{"compound": "SnAg2MgS4", "space_group": "No. 111", "system": "under biaxial strain of -3% in the (001) plane, other dimensions fixed", "method": "HSE", "theoretical energy band gap [eV]": 1.7}
{"compound": "strontium orthovanadate (Sr3V2O8)", "space_group": "No. 166", "system": "under biaxial strain of -3.6% in the (0001) plane, other dimensions fixed", "experiment": "unstrained Sr3V2O8 (R-3m): band gap = 3.75 eV (powder, UV-vis diffuse reflectance)", "method": "GGA-PBEsol", "theoretical energy band gap [eV]": 3.7}
{"compound": "ZrSiC2", "space_group": "No. 156", "system": "at 5 GPa", "method": "HSE", "theoretical energy band gap [eV]": 1.4}
{"compound": "Al2Ag3La", "space_group": "No. 191", "method": "WC", "theoretical energy band gap [eV]": 0.0}
{"compound": "GaInZrY", "space_group": "No. 99", "method": "HISS", "theoretical energy band gap [eV]": 0.0}
{"compound": "Sn3TiO8", "space_group": "No. 21", "method": "r²SCAN", "theoretical energy band gap [eV]": 3.3}
{"compound": "cubic Laves phase Cr2Nb", "system": "uniaxial strain ∥ [001]: +1.6%", "method": "GGA-PBEsol", "theoretical energy band gap [eV]": 0.0}
{"compound": "Al4CdSb4Se", "space_group": "No. 160", "method": "vdW-DF3-opt2", "theoretical energy band gap [eV]": 0.7}
{"compound": "Ga7Sb5As2", "space_group": "R3m", "method": "PBE0+SOC", "theoretical energy band gap [eV]": 0.5}
{"compound": "Re3S3Se2Te", "space_group": "No. 156", "method": "HSE06+D3(BJ)", "theoretical energy band gap [eV]": 0.0}
{"compound": "Ba2Sb", "space_group": "No. 139", "system": "uniaxial strain ∥ [110]: -0.5%", "method": "HSE03", "theoretical energy band gap [eV]": 0.0}
{"compound": "Pt2CaBP", "space_group": "No. 107", "system": "keeping the CaCo2BP lattice", "method": "MS-B86bl", "theoretical energy band gap [eV]": 0.0}